DFT results

At the DFT-LDA level, HfTiZnGa [I-4m2] shows a volume of 15.7 Å³ per atom.

According to GGA-PBEsol, KNa₂P [Fm-3m] has a volume of 23.0 Å³ per atom.

At the r2SCAN+D3(BJ)-ATM level, K2HfCl4Br2 [I4/m] shows a volume of 29.0 Å³ per atom.

According to rev-vdW-DF2, ordered Mg₀.₂₅Cd₀.₇₅S [P-43m] (under biaxial strain of -2.4% in the (001) plane) has a volume of 24.4 Å³ per atom.

According to PET-OMat-S (machine-learned potential), CaPtSiGe₂ [I4mm] has a volume of 19.5 Å³ per atom.

At the HSE level, ordered Cd₀.₅Hg₀.₂₅Zn₀.₂₅Te₀.₂₅Se₀.₅S₀.₂₅ [Pm] shows a volume of 28.0 Å³ per atom.

At the PBE0 level, M-YTaO₄ [C2/c] (+3% uniaxial strain parallel to [100]) shows a volume of 12.3 Å³ per atom. As measured, unstrained YTaO4 (P2/c) has a volume of 12.25 Å³/atom (diffraction).

At the GGA-PBEsol level, BaPd2Si [R-3m] shows a volume of 21.9 Å³ per atom.

At the HSEsol level, Sc4ZnCd3Sn4 [Imm2] (remark: doubtful: it relaxed to a cell whose proportions differ from the given one's by over 8%) shows a volume of 21.3 Å³ per atom.

According to HSE03, SrMgAgSn₂ [I-4m2] (-3% uniaxial strain parallel to [001]) has a volume of 26.4 Å³ per atom.

At the r2SCAN+rVV10 level, Ta3Ru [P4/mmm] shows a volume of 16.7 Å³ per atom.

At the TM level, Ga3Al5 [Cmmm] (remark: doubtful: the cell isn't fully relaxed) shows a volume of 16.1 Å³ per atom.

At the HISS level, TaNi₅ [Cmmm] shows a volume of 11.3 Å³ per atom.

According to r²SCAN, Ag3PoF [Pm-3m] (remark: doubtful) has a volume of 20.6 Å³ per atom.

According to r²SCAN, AgAlB₄ [P6/mmm] has a volume of 9.5 Å³ per atom.

At the r²SCAN level, Mg₂Pd₃Sn [P-3m1] shows a volume of 16.4 Å³ per atom.